DFT results

isotropic Eliashberg theory in r²SCAN gives CuTi4O2 (Cmcm, orthorhombic) a r2SCAN superconducting transition temperature from isotropic Eliashberg theory including any spin-orbit correction of 3.5 K.
r²SCAN predicts that CuEr2Se (Cmcm, orthorhombic) has a formation energy per atom of -1.15 eV atom⁻¹.
HSE06 predicts that Ce2K2Se5 (Cmce, orthorhombic) has a theoretical direct gap Eg^dir of 1.15 eV.
r²SCAN gives a (130)-oriented MoHfO4 surface (Cmmm, orthorhombic) a surface energy σ of 1.29 J/m2.
r²SCAN predicts that antiperovskite CuNi3N has a formation energy per atom of -0.02 eV atom⁻¹.
DD-r²SCANH with spin-orbit coupling gives double perovskite strontium aluminum niobate a theoretical VBM–CBM gap of 5.46 eV.
r²SCANh gives Zn4MgO5 (P3m1, trigonal) a theoretical direct gap Eg^dir of 2.36 eV, a ρ_calc of 5.18 g cm⁻³ and an energy above the convex hull of competing phases of 23 meV atom⁻¹. As measured, Zn0.8Mg0.2O (alloy, Fm-3m) has a smallest direct gap of 4.73 eV (film, abstract says band gap).
r²SCAN gives vanadium monoxide (Pmmn, orthorhombic) a formation energy per atom of -2.25 eV atom⁻¹. In the lab, VO (face-centred cubic, NaCl type, Fm-3m) shows a formation enthalpy of -432 kJ/mol (298 K).
LDA predicts that magnesium tetraboride (Pnma, orthorhombic) (window: 700 1400) has a dS/dΩ of the strongest Raman line within 700–1400 cm⁻¹ of 7756.3 10⁻⁹ per cm and steradian, a total Raman scattering efficiency in the 700–1400 cm⁻¹ range (excluding LO modes) of 23365.0 10⁻⁹ per cm and steradian, a fraction of the full spectrum's integrated Raman intensity due to the strongest line from 700 to 1400 cm⁻¹ of 19 % and a maximum phonon frequency ω_max at the Gamma point (no NAC) of 1150 1/cm.
HSEsol, of the electrons alone, at long wavelengths predicts that Ba4In2Te2S5 (P4/mbm) has a birefringence δ of 0.103 and an index of refraction of 2.407.
PBEsol against the same mixture relaxed again gives Sc2O (I41/amd, tetragonal) (compare: mixture) a PBEsol decomposition energy ΔE_decomp (compound minus competing-phase mixture) of -65 meV atom⁻¹.
Boltzmann equation in r²SCAN+rVV10 predicts that ThBa3Te7 (Imm2, orthorhombic) has a ratio of coherence conductivity κc to total lattice thermal conductivity κL at room temperature (BTE with the r2SCAN functional) of 17.88 %, a ratio of largest to smallest principal lattice thermal conductivity at room temperature from the phonon Boltzmann equation at the r²SCAN level of 1.39, a lattice contribution to the thermal conductivity along the least conducting axis at room temperature, calculated by solving the BTE with the r²SCAN functional of 0.57 W m⁻¹ K⁻¹, a mean fractional phonon linewidth at room temperature from r²SCAN Boltzmann transport calculations of 3.43 % and a direction-averaged lattice contribution to the thermal conductivity at room temperature from Boltzmann transport theory at the r2SCAN level of 0.67 W m⁻¹ K⁻¹.
HSE06 predicts that α-GeTe (R3m) has a theoretical direct gap Eg^dir of 0.98 eV.
HSE06 gives Zn3MoN4 (Pmn21) a theoretical direct gap Eg^dir of 3.68 eV, a ρ_calc of 5.93 g cm⁻³ and an energy above the convex hull of competing phases of -69 meV atom⁻¹.
HSE06 gives VHfO4 (P2/c, monoclinic) (temperature: 300) (remark: without scattering by spins) a largest eigenvalue of the κl tensor at room temperature (HSE06 + BTE) of 10.01 W m⁻¹ K⁻¹, an average lattice thermal conductivity without isotope scattering at room temperature from the Boltzmann transport equation using HSE06 of 8.44 W m⁻¹ K⁻¹, an a-axis lattice thermal conductivity at room temperature (BTE, HSE06) of 9.22 W m⁻¹ K⁻¹, a HSE06-BTE κl ∥ b at room temperature of 6.20 W m⁻¹ K⁻¹ and a lattice thermal cond. κ_latt ∥ c (T = 300 K, HSE06, Boltzmann eq.) of 9.75 W m⁻¹ K⁻¹.
r²SCAN gives YTaC2 (R-3m) a pressure coefficient of the highest zone-center phonon frequency of 3.52 cm⁻¹ per GPa, a mode Grüneisen parameter of the highest-frequency zone-center phonon of 1.13, a pressure-induced shift rate of the highest-frequency Raman peak of 3.52 cm⁻¹ per GPa, a lowest mode Grüneisen parameter among Γ-point phonons above 50 cm⁻¹ of 1.13, a bulk modulus from hydrostatic compression of 220 GPa and a maximum phonon frequency ω_max at the Gamma point (no NAC) of 688 1/cm.